DFT results

[SevenNet-l3i5+D3(BJ) (machine-learned potential)] cubic Li2O (lithium oxide) (#225): volume = 8 Å³/atom [measured: volume 8.19 Å³/atom (diffraction)]
[GGA-PBEsol] vacancy-ordered double perovskite cesium platinum iodide: volume = 40 Å³/atom [measured: volume 40.73 Å³/atom (diffraction)]
[r2SCAN meta-GGA] orthorhombic CdZrNi2In (#65): volume = 17 Å³/atom
[rigid-ion Morse (force field)] tetragonal Sr2ZrTiO6 (#123): volume = 13 Å³/atom
[r2SCAN meta-GGA] rhombohedral Ga2SbBi (#160): volume = 30 Å³/atom
[GGA-PBEsol] NaMoO2 (R-3m): volume = 10 Å³/atom
[GGA-PBE] SiGe3S8 (C2): volume = 25 Å³/atom
[GGA-PBE] In5As2Sb3 (I-4m2): volume = 34 Å³/atom
[PET-OMat-S (machine-learned potential)] cubic AlGa3N4 (#215): volume = 11 Å³/atom
[r2SCAN meta-GGA] Ag3Au2CuSn6 (R-3): volume = 22 Å³/atom
[DFT-LDA] monoclinic In4AlGa3N8 (#6): volume = 13 Å³/atom
[GGA-PBE] tetragonal HfZrTi2O8 (#119): volume = 12 Å³/atom